At the GGA-PBEsol level, In2GaAlO6 (P-6m2) (+0.8% biaxial strain in the (0001) plane) shows a volume of 11 Å³ per atom.
At the SevenNet-0 (machine-learned potential) level, MgV2O6 (C2/m) shows a volume of 14 Å³ per atom. When MgV2O6 (C2/m) is measured, the volume is 11.28 Å³/atom (diffraction).
At the rMS-RPBEl level, ScAgCuSi (F-43m) shows a volume of 16 Å³ per atom.
According to PET-MAD-S 1.6+D3(BJ) (machine-learned potential), In₃Al₂Sb₅ (Cm) has a volume of 32 Å³ per atom.
According to GGA-PBEsol, TiNbMoCu (F-43m) ((001) plane strained biaxially by +1%) has a volume of 15 Å³ per atom.
According to PET-OMAD-S (machine-learned potential), Sn₃C₅ (P-43m) has a volume of 13 Å³ per atom.
At the SevenNet-0 (machine-learned potential) level, MgZnS₂ (R-3m) shows a volume of 24 Å³ per atom.
At the HSE level, TaPtRhZn (I-4m2) shows a volume of 15 Å³ per atom.
At the OFR2 level, YPS (Y₂Si₂O₇) (Fd-3m) shows a volume of 10 Å³ per atom. As measured, Y2Si2O7 (C2/m) has a volume of 12.92 Å³/atom (280 K, diffraction).
At the HISS level, Zn4Cu4As3P (I4mm) shows a volume of 15 Å³ per atom.
According to WC, Cs4Na2Li2TeSe3 (Fmm2) (at 4.5 GPa) has a volume of 28 Å³ per atom.
According to HSE, RbKH₂I₄ (I222) has a volume of 38 Å³ per atom.
According to r2SCAN+rVV10, LaNiAl4Ge2 (R-3m) (+2% biaxial strain in the (0001) plane) has a volume of 20 Å³ per atom.
At the PET-OMat-S (machine-learned potential) level, PbGe5 (P3m1) shows a volume of 27 Å³ per atom.
According to GGA-PBEsol, Cs₂RbIrCl₆ (Fm-3m) has a volume of 31 Å³ per atom.
At the r2SCAN+rVV10 level, CoGa2 (P4/mmm) (+2% biaxial strain in the (110) plane) shows a volume of 15 Å³ per atom.